Crystal & Symmetry & System & Functional & Remark & Result & experiment \\
\hline
sodium lithium scandium chloride Na$_2$LiScCl$_6$ & R3, #146 & neutral missing Cl atom (site 1 of 2), 40-atom cell & HSE06 & - & computed widest band gap in the vicinity of the Fermi level 4.417 eV; total spin moment m$_s$ of the cell 1 μ_B; largest local spin magnetic moment μ$_{spin}$ 0.503 μ_B; computed occupied-unoccupied gap 1.069 eV & - \\
NbSe$_2$IBr & P$\bar{1}$, #2 & Cl replacing I, 1 in 6 & r2SCANh & - & computed widest band gap in the vicinity of the Fermi level 1.793 eV; computed occupied-unoccupied gap 1.793 eV & - \\
scheelite-type calcium wolframate & - & Mn replacing Ca, 12.5% Mn & HSE06 & - & computed widest band gap in the vicinity of the Fermi level 5.464 eV; computed occupied-unoccupied gap 5.464 eV; total spin moment m$_s$ of the cell 5 μ_B; largest local spin magnetic moment μ$_{spin}$ 4.610 μ_B & - \\
YLi₂RbCl₆ & #148 & neutral missing lithium atom, 40-atom supercell & HSE06 & - & computed widest band gap in the vicinity of the Fermi level 6.505 eV; computed occupied-unoccupied gap 0.000 eV; total spin moment m$_s$ of the cell 1 μ_B; largest local spin magnetic moment μ$_{spin}$ 0.120 μ_B & - \\
scheelite hafnium germanate & - & Pd replacing Hf, 1 in 8 & RS-DDH & doubtful & computed widest band gap in the vicinity of the Fermi level 3.052 eV & - \\
bismuth titanium oxide Bi$_2$TiO$_5$ & Cmc2$_1$, #36 & - & DD-PBE0 & - & computed widest band gap in the vicinity of the Fermi level 4.247 eV; computed occupied-unoccupied gap 4.247 eV & - \\
Mo$_2$S$_2$SeTe & R3m, #160 & - & r2SCAN+rVV10+SOC & - & computed widest band gap in the vicinity of the Fermi level 0.544 eV; computed occupied-unoccupied gap 0.544 eV & - \\
ordered InP$_{0.25}$As$_{0.75}$ & Pm, #6 & S replacing P, 1 in 4 & HSE06 & - & computed widest band gap in the vicinity of the Fermi level 0.441 eV; computed occupied-unoccupied gap 0.000 eV & - \\
zinc selenogallate (ZnGa$_2$Se$_4$) & P$\bar{4}$2m, #111 & Hg replacing Ga, 1 in 8 & HSE06 & - & computed widest band gap in the vicinity of the Fermi level 2.003 eV; computed occupied-unoccupied gap 0.000 eV & undoped ZnGa2Se4 (phase not stated): band gap 2.2 eV (298 K, approximate value) \\
monoclinic InVO4 & C2/m & Te substituting for In (site 1 of 2), 12.5% Te & PBEsol & - & computed widest band gap in the vicinity of the Fermi level 2.085 eV; computed occupied-unoccupied gap 0.365 eV & - \\
GeBi4Te7 & P-3m1 & Se substituting for Te (site 3 of 4), 1 in 21 & rVV10 & - & computed widest band gap in the vicinity of the Fermi level 0.372 eV; computed occupied-unoccupied gap 0.372 eV & undoped GeBi4Te7 (P-3m1): band gap 0.22 eV (0 K) \\
TlBr$_2$I & P6$_3$/mmc, #194 & Cl replacing I, 1 in 8 & HSE06+SOC & - & computed widest band gap in the vicinity of the Fermi level 2.265 eV; computed occupied-unoccupied gap 2.265 eV & - \\
cesium molybdenum fluoride Cs$_2$MoF$_6$ & P$\bar{3}$m1, #164 & - & revPBE0 & doubtful: the cell's symmetry or starting geometry may have kept it from a lower structure & computed widest band gap in the vicinity of the Fermi level 4.039 eV; computed occupied-unoccupied gap 3.123 eV & - \\
macedonite (lead(II) titanate) & - & Mg replacing Ti, 1 in 8 & HSE06 & - & computed widest band gap in the vicinity of the Fermi level 2.964 eV; computed occupied-unoccupied gap 0.000 eV & - \\
cadmoselite (cadmium(II) selenide) & - & Be replacing Cd, 25% Be & WC & - & computed widest band gap in the vicinity of the Fermi level 0.757 eV; computed occupied-unoccupied gap 0.757 eV & undoped CdSe (hexagonal, P63mc): band gap 1.7 eV \\
Al$_4$P$_2$AsSb & I$\bar{4}$, #82 & - & DD-RSH-CAM & - & computed widest band gap in the vicinity of the Fermi level 1.821 eV; computed occupied-unoccupied gap 1.821 eV & - \\
molybdenum oxide tetrachloride (MoOCl$_4$) & I4, #79 & Nb replacing Mo, 1 in 4 & rVV10 & - & computed widest band gap in the vicinity of the Fermi level 1.168 eV; computed occupied-unoccupied gap 0.000 eV & - \\
Al$_2$NP & R3m, #160 & O replacing P, 1 in 7 & r2SCAN+D3(BJ) & - & computed widest band gap in the vicinity of the Fermi level 0.546 eV; computed occupied-unoccupied gap 0.000 eV & - \\
ordered In$_{0.6}$Al$_{0.4}$Sb & Cm, #8 & neutral Al on the In site (site 1 of 2), 30-atom cell & HSE06 & - & computed widest band gap in the vicinity of the Fermi level 1.043 eV; computed occupied-unoccupied gap 1.043 eV & - \\
beta-indium(II) selenide & P6$_3$/mmc, #194 & Te replacing Se, 1 in 16 & vdW-DF2 & - & computed widest band gap in the vicinity of the Fermi level 0.272 eV; computed occupied-unoccupied gap 0.272 eV & InSe (P63/mmc): band gap 1.34 eV (as the energy of the lowest free exciton, at 17 K, by optical absorption, on a single crystal) \\
LiCNS & Pnma, #62 & Te replacing S, 1 in 16 & HSE06 & - & computed widest band gap in the vicinity of the Fermi level 4.253 eV; computed occupied-unoccupied gap 4.253 eV & - \\
Mg2V2O7 & P-1 & As substituting for O (site 2 of 7), 7.14% As & GW (G0W0 from r2SCAN) & doubtful & computed widest band gap in the vicinity of the Fermi level 1.924 eV & - \\
silver gallium ditelluride (AgGaTe$_2$) & I$\bar{4}$2d, #122 & - & HSE06 & - & computed widest band gap in the vicinity of the Fermi level 1.187 eV; computed occupied-unoccupied gap 1.187 eV & band gap 1.32 eV (chalcopyrite, 300 K) \\
orthorhombic tritantalum pentanitride & - & Ru replacing Ta (site 2 of 2), 1 in 18 & HSE06 & - & computed widest band gap in the vicinity of the Fermi level 1.437 eV; computed occupied-unoccupied gap 1.437 eV; total spin moment m$_s$ of the cell 3 μ_B; largest local spin magnetic moment μ$_{spin}$ 1.659 μ_B & - \\
scandium dioxide (ScO$_2$) & C2/m, #12 & Lu replacing Sc, 1 in 8 & DD-r2SCANH & - & computed widest band gap in the vicinity of the Fermi level 6.161 eV; computed occupied-unoccupied gap 6.161 eV & - \\
tetragonal scheelite bismuth vanadium tetraoxide & - & - & LDA & - & computed widest band gap in the vicinity of the Fermi level 2.074 eV; computed occupied-unoccupied gap 2.074 eV & - \\
α-nickel(II) molybdate & C2/m, #12 & - & HSE06 & - & computed widest band gap in the vicinity of the Fermi level 4.181 eV; computed occupied-unoccupied gap 4.181 eV; largest local spin magnetic moment μ$_{spin}$ 1.745 μ_B & band gap 2.2 eV, ordered moment 1.62 μB (for Ni, 1.5 K, neutron powder diffraction) \\
nickel(II) selenite (NiSeO$_3$) & Pnma, #62 & - & optPBE-vdW & not the ground state & computed widest band gap in the vicinity of the Fermi level 0.764 eV; computed occupied-unoccupied gap 0.764 eV & - \\
Zn$_6$S$_4$SeTe & Cm, #8 & neutral missing S atom (site 2 of 4), 36-atom cell & HSE06 & - & computed widest band gap in the vicinity of the Fermi level 2.242 eV; computed occupied-unoccupied gap 2.242 eV & - \\
uranium manganese oxide UMnO$_4$ & Imma, #74 & neutral missing Mn atom, 24-atom cell & PBE0 & doubtful & computed widest band gap in the vicinity of the Fermi level 0.718 eV; computed occupied-unoccupied gap 0.000 eV & - \\
Sr$_2$MnGe$_2$OS$_6$ & P$\bar{4}$2$_1$m, #113 & Sb replacing Ge, 1 in 8 & r2SCAN & not the ground state & computed widest band gap in the vicinity of the Fermi level 0.732 eV & undoped Sr2MnGe2OS6 (tetragonal, P-421m): band gap 3.2 eV \\
Sn$_2$Sb$_2$STe$_4$ & P$\bar{3}$m1, #164 & Ge replacing Sb, 1 in 8 & HSE06 & - & computed widest band gap in the vicinity of the Fermi level 0.324 eV; computed occupied-unoccupied gap 0.000 eV & - \\